Simulation summary

Ba3Bi2O7 [I4/mmm]
functional: DFT-PBEsol
formation energy: -2.06 eV/atom

titanium hafnium vanadium nitride (Ti2HfVN4) [#160]
functional: DFT-PBEsol
density: 8.222 g/cm³
mean distance to the nearest neighbour: 2.114 Å
lattice constant a: 3.020 Å
lattice constant c: 29.25 Å
mean distance from the Ti site to its 6 nearest neighbours: 2.117 Å

nickel zirconium oxide (NiZrO3) [#148]
functional: PBEsol+DMFT
largest lasting moment of a d shell in the paramagnet: 1.883 μB
largest instantaneous moment of a d shell: 1.917 μB

In4AlP2Sb3 [#5], sheared by +1.8% between the [001] and [010] axes
functional: hybrid DFT (HSE06)
computed band gap: 0.90 eV

barium palladium sulfide (Ba2PdS) [#166]
functional: hybrid DFT (HSE06)
elastic constant C33: 60.18 GPa
elastic constant C44: 22.72 GPa
Poisson's ratio (Hill average): 0.273
longitudinal speed of sound in a polycrystal: 3.466 km/s
transverse speed of sound in a polycrystal: 1.936 km/s
elastic Debye temperature: 198.2 K

magnesium copper indium sulfide (Mg2CuInS4) [#121]
functional: DFT-PBEsol
remark: without LO-TO splitting
highest zone-center phonon frequency: 354 cm-1

sodium nickel oxide (Na3NiO2) [#136], FM state
functional: hybrid DFT (HSE06)
net magnetic moment: 0.17 μB/atom

MgAl2Se4 [I-4]
functional: DFT (r2SCAN)
computed band gap: 3.39 eV

CdH2F4 [#70]
functional: DFT (r2SCAN)
bulk modulus: 75 GPa

Sc2S2Te [#71]
functional: DFT (r2SCAN)
hole mass (harmonic mean over directions): 0.292 m_e

strontium aluminum niobium oxide (Sr2AlNbO6) [#123], uniaxial strain ∥ [001]: -1%
functional: mBJ
computed smallest direct gap: 1.999 eV

intermetallic PtFe6Ni7 [#123], pressure: 4.5 GPa
functional: DFT (r2SCAN)
net magnetic moment: 1.58 μB/atom

iron gallium silicide (FeGaSi2) [#63]
functional: DFT (r2SCAN)
volume: 13.0 Å³/atom

magnesium cadmium mercury telluride (MgCd2HgTe4) [#156]
functional: DFT (r2SCAN)
volume: 35.0 Å³/atom

InGaB2As4 [Cm], at 5 GPa
functional: hybrid DFT (HSE06)
onset of strong absorption (10 per μm): 2.811 eV
reflectance at 589 nm: 31.74 %
refractive index at 589 nm: 3.574
extinction coefficient at 589 nm: 0.150
refractive index at 193 nm: 2.210
extinction coefficient at 193 nm: 3.086

titanium hafnium molybdenum selenide (Ti2HfMoSe8) [#8]
functional: r2SCAN+rVV10
density of states within about 0.4 eV of the Fermi level: 0.424 states/eV per atom

cesium yttrium scandium selenide (Cs2YScSe4) [#164], (11-20) plane strained biaxially by +2.4%
functional: PET-MAD-S 1.6 (machine-learned potential)
energy relative to the unstrained cell: 9.366 meV/atom
mean in-plane stress, positive in tension: 1.881 GPa

sodium gallium hydride (Na2GaH5) [#123]
functional: DFT (LDA)
formation energy: -0.15 eV/atom

niobium germanide (Nb7Ge) [#139], uniaxial strain ∥ [110]: +3%
functional: r2SCAN+rVV10
density of states within about 0.2 eV of the Fermi level: 1.099 states/eV per atom

CsRbNaYCl6 [#216], -2.4% biaxial (001) strain at constant perpendicular cell length
functional: DFT-PBEsol
remark: doubtful
hole mass (harmonic mean over directions): 1.567 m_e

BaNbP2O8 [P-3m1]
functional: DFT (r2SCAN)
volume: 14.7 Å³/atom

Hg3Bi2S2Cl8 [#12], +1.6% biaxial (100) strain at constant perpendicular cell length
functional: HSE06@PBE
computed smallest direct gap: 3.992 eV
experimental value: unstrained Hg3Bi2S2Cl8 (C2/m): band gap 3.26 eV (optical measurement)

intermetallic RuCoCu2Al6 [#156]
functional: WC
remark: doubtful: it includes the strain energy of another functional's geometry
formation energy: -0.41 eV/atom

FeSi-type CrSi, uniaxial strain ∥ [110]: -1.5%
functional: BEEF-vdW
density of states within about 0.2 eV of the Fermi level: 1.084 states/eV per atom
energy relative to the unstrained cell: 2.857 meV/atom
uniaxial stress, positive in tension: -4.953 GPa

plutonium silicide (PuSi) [#62]
functional: GAM
formation energy: -0.47 eV/atom

C10H7Sb3 [#2]
functional: B3LYP
remark: doubtful: the k-mesh, or the interpolation on it, may be too coarse
computed band gap: 1.64 eV

cadmium zinc bismuth antimonide (CdZn2BiSb) [#164], (0001) plane strained biaxially by -0.5%
functional: PET-OMAD-S (machine-learned potential)
volume: 24.2 Å³/atom

SbS [P-3m1], +1% biaxial strain in the (0001) plane
functional: r2SCAN+D3(BJ)
lattice constant a: 3.992 Å
lattice constant c: 22.35 Å
density: 4.968 g/cm³
mean distance to the nearest neighbour: 2.743 Å
shortest distance from S to its first shell of neighbours: 2.675 Å
longest distance from S to its first shell of neighbours: 2.908 Å

ScGeTe4 [#36], pressure: 1.5 GPa
functional: rev-vdW-DF2
volume: 27.8 Å³/atom

intermetallic Ti5Pb [#65]
functional: hybrid DFT (HSE06)
bulk modulus: 116 GPa

intermetallic Os4Rh5 [#139]
functional: hybrid DFT (HSE06)
volume: 13.6 Å³/atom

B6As5Sb [#6]
functional: DFT-PBEsol
remark: doubtful
mean electron effective mass: 0.29 m_e